DFT results

L12 MgAg3 [Pm-3m] was studied in EAM (force field), where its lowest optical phonon at the zone centre (negative if imaginary) equals 103.1 cm⁻¹. Fe3Co2Ni7 [P-4m2] (-1.2% biaxial strain in the (001) plane) was studied in PBEsol, where its strain normal to the (001) plane equals 1.422 %. Within PBE, YReSi [P4/nmm] (on the lattice of YMnSi) is found to have a calculated band gap of 0.00 eV. Within HSE06@PBE, Ga2PAs [Pm] (+2.4% biaxial strain in the (010) plane, other dimensions held) is found to have a calculated smallest direct gap of 1.565 eV. When GaP0.5As0.5 (alloy, F-43m) is measured, the smallest direct gap is 2.04 eV (polycrystal, 1e+17 carriers per cm³, 300 K, electroreflectance). Na3Tl3CoO4 [P63mc] was studied in r2SCAN, where its magnetic moment equals 0.27 μB per atom. NbIr [Pmma] was studied in PBE, where its density of states within about 0.2 eV of the Fermi level equals 0.977 states/eV per atom and its mean Fermi velocity equals 4.190 10⁵ m/s. PdPt5Al6 [C2/m] was studied in PBEsol, where its density equals 12.05 g/cm³, its mean distance to the nearest neighbour equals 2.621 Å, its lattice constant a equals 8.620 Å, its lattice constant b equals 6.145 Å, its lattice constant c equals 6.839 Å and its β of the conventional cell equals 108.8 °. Al2Ga3N3As2 [R3m] was studied in rev-vdW-DF2, where its density equals 4.776 g/cm³, its mean distance to the nearest neighbour equals 2.030 Å, its lattice constant a equals 3.087 Å, its lattice constant c equals 57.50 Å and its mean distance from the Al site to its first shell of neighbours equals 1.893 Å. Within GFN1-xTB (tight binding), SnSi7C8 [P3m1] (+1.5% shear strain between [0001] and [1-100]) is found to have a calculated band gap of 1.98 eV. Within LDA, Sc3NiC4 [Immm] is found to have a volume of 10.6 Å³ per atom. Within PBEsol, Ca2ZnGe3H2 [Pm] (+0.8% biaxial strain in the (100) plane) is found to have a density of states within about 0.2 eV of the Fermi level of 0.042 states/eV per atom, an energy relative to the unstrained cell of 1.059 meV/atom and a mean in-plane stress, positive in tension of 1.181 GPa. TiCrRu2N2 [P4mm] was studied in PET-OMat-S (machine-learned potential), where its formation energy equals 0.10 eV per atom. Within GFN1-xTB (tight binding), Al6P4AsSb [Cm] is found to have a volume of 21.9 Å³ per atom. Within PBEsol, Be3ZnO4 [Pm] is found to have a formation energy of -2.41 eV per atom. MoVSe4 [Cmmm] was studied in SevenNet-l3i5 (machine-learned potential) (remark: doubtful: it relaxed to a cell whose proportions differ from the given one's by over 8%), where its formation energy equals -0.34 eV per atom. Y9Sc2InN12 [C2/m] (+2% uniaxial strain along [001]) was studied in PBE, where its calculated smallest direct gap equals 1.018 eV. MgAl2 [Cmcm] was studied in PBEsol (remark: doubtful: it includes the strain energy of another functional's geometry), where its energy relative to the I4/mmm order equals -1.657 meV/atom. Within PBE+D3, ZnTe [P6422] is found to have a volume of 25.5 Å³ per atom. Experiment gives ZnTe (F-43m) a volume of 28.22 Å³/atom (diffraction). Within LDA, Mg2SiO4 [Fd-3m] (-1.6% uniaxial strain along [110]) is found to have a hole mass (harmonic mean over directions) of 1.991 m_e, an energy relative to the unstrained cell of 2.338 meV/atom and a uniaxial stress, positive in tension of -5.176 GPa. WRuIrCo [Pmmm] (+0.75% uniaxial strain along [100]) was studied in optB88-vdW, where its density of states within about 0.2 eV of the Fermi level equals 0.542 states/eV per atom, its mean Fermi velocity equals 4.641 10⁵ m/s, its energy relative to the unstrained cell equals 0.862 meV/atom and its uniaxial stress, positive in tension equals 2.502 GPa. Within PBE, Fe4Co [Fmmm] (+1% uniaxial strain along [010]) is found to have a longest distance from Co to its first shell of neighbours of 2.473 Å and a mean transverse strain of -0.265 %. Within r2SCAN, LiCa2ReO6 [Fm-3m] is found to have a density of 5.459 g/cm³, a mean distance to the nearest neighbour of 2.041 Å, a lattice constant a of 7.659 Å and a mean distance from the Ca site to its 12 nearest neighbours of 2.709 Å. PbSi5N8 [R-3m] (+4.5% biaxial strain in the (0001) plane, other dimensions held) was studied in r2SCAN, where its calculated smallest direct gap equals 1.234 eV. CuO [P63mc] was studied in r2SCAN, where its elastic constant C13 equals 141.9 GPa, its elastic constant C33 equals 278.9 GPa, its elastic constant C44 equals 16.73 GPa, its Poisson's ratio (Hill average) equals 0.435, its longitudinal speed of sound in a polycrystal equals 5.520 km/s and its transverse speed of sound in a polycrystal equals 1.865 km/s. Measurements on CuO (C2/c) find a Poisson's ratio of 0.31 (polycrystal, measured elastic data extrapolated to full density).